1. ordered Mg0.3Zn0.7F2 (P2/m): r²SCAN volume 11.3 Å^3/atom
2. SrMnGe (strontium manganese germanide) (P4/nmm): r²SCAN volume 24.1 Å^3/atom; vs experimental value: volume 24.26 Å³/atom (diffraction)
3. CaO4S (I41/a): r²SCAN volume 11.4 Å^3/atom; vs experimental value: CaO4S (Cmcm): volume 12.72 Å³/atom (diffraction)
4. LiLa4AlO8 (lithium lanthanum aluminum oxide) (Cmmm): r²SCAN volume 12.9 Å^3/atom
5. La2Zr3RuSn2 (P4/mmm): r²SCAN volume 26.5 Å^3/atom
6. KGa2RuO6 (Cmcm): r2SCAN+rVV10 volume 14.4 Å^3/atom
7. BaTi30Tc28 (P4/mmm): r²SCAN volume 16.1 Å^3/atom
8. Co2Ge (Pnma): r²SCAN volume 11.3 Å^3/atom
9. NaNbN2 (sodium niobium nitride) (R-3m): r²SCAN volume 11.9 Å^3/atom
10. O5SiTm2 (P-1): r²SCAN volume 11.9 Å^3/atom; vs experimental value: O5SiTm2 (P21/c): volume 12.20 Å³/atom (diffraction)
11. MgCd2O3 (P-3m1): r²SCAN volume 11.8 Å^3/atom
12. CsCaGeTe3 (P-31m): r2SCAN+rVV10 volume 39.9 Å^3/atom
13. Cs2V3Sn2Sb3 (cesium vanadium tin antimonide) (R-3m): r2SCAN+rVV10 volume 28.1 Å^3/atom
14. O2Se (Pbca): r2SCAN+rVV10 volume 14.0 Å^3/atom; vs experimental value: O2Se (P42/mbc): volume 14.75 Å³/atom (286 K, diffraction)
15. TlVCl3 (P63/mmc): r2SCAN+rVV10 volume 24.0 Å^3/atom
16. Ti-Cu-Al compound TiCu24Al7 (Fm-3m): r²SCAN volume 12.2 Å^3/atom
17. CaMnO3 (calcium manganese oxide) (Pnma): HSE06 volume 10.2 Å^3/atom
18. Ni-Au-Zn compound NiAuZn (P4mm): vdW-DF-cx volume 13.5 Å^3/atom
19. BeSnAs2 (beryllium tin arsenide) (Pna21): r²SCAN volume 22.3 Å^3/atom
20. Ca2RuCl6 (calcium ruthenium chloride) (C2/m): r²SCAN volume 25.8 Å^3/atom
21. Y4Pt2N (yttrium platinum nitride) (P4/mmm): r²SCAN volume 20.7 Å^3/atom
22. TlAlCl6 (thallium aluminum chloride) (P21212): r2SCAN+rVV10 volume 29.0 Å^3/atom
23. Zr3Pb2C2 (zirconium lead carbide) (R-3m): r²SCAN volume 19.0 Å^3/atom
24. cubic double perovskite Ba2NbO6Y: PBEsol volume 14.9 Å^3/atom; vs experimental value: volume 14.99 Å³/atom (diffraction)